DFT results

YZnGaO₄ (R3m)
functional: PBE
volume per atom: 12.8 Å3/atom

KLi2AuO2 (I4mm)
functional: PBE
elastic stiffness coefficient c33: 119.7 GPa
elastic stiffness coefficient c44: 16.48 GPa

CaCuOSe (Pmmm)
functional: SCAN
mean carrier speed at the Fermi energy: 6.462 10⁵ m/s

Mg₃FeF₈ (Cmmm), [010]–[100] shear strain: +1.8%
functional: LDA
highest spin moment of any atom: 3.528 Bohr magnetons

PtPdAu₂ (P2/m), under uniaxial strain of +1.5% in the [100] direction
functional: PBEsol
energy relative to the unstrained structure: 1.892 meV per atom
uniaxial stress (tension positive): 2.429 GPa

alpha-sodium alanate
functional: HSE06
calculated direct band gap: 5.886 eV

ZrSn3S8, sheet, +1.5% uniaxial strain in its plane, at right angles to a shortest lattice vector
functional: MACE-MPA-0 (machine-learned potential)
energy relative to the unstrained structure: 1.749 meV per atom
2D uniaxial stress σ (positive in tension): 0.920 N/m

Sn₃SiSe₈ (P3̄m1)
functional: LDA
remark: doubtful: the gap is so narrow that the bands may be crossed or inverted
calculated direct band gap: 0.586 eV

TiW₆ (Fmmm), -1.2% (001) biaxial strain
functional: PBEsol
electronic DOS in a window of about ±0.2 eV centered on the Fermi energy: 0.596 states/eV per atom
energy relative to the unstrained structure: 7.488 meV per atom
average in-plane stress (σ_xx + σ_yy)/2 (tensile > 0): -6.350 GPa

ZrO2 (Pca21), +2.4% uniaxial strain along [001]
functional: rVV10
calculated direct band gap: 3.886 eV
expt.: unstrained ZrO2 (monoclinic, P21/c): smallest direct gap 5.3 eV (electron energy loss spectroscopy)

Hg₂SeTe (P3m1)
functional: PBE
remark: without LO-TO splitting
ω_max(Γ): 148 cm-1

Be₄I₅Br₃ (P1), -1.5% biaxial strain in (001), no Poisson relaxation
functional: LDA
hole eff. mass (directional harmonic avg.): 2.843 m_0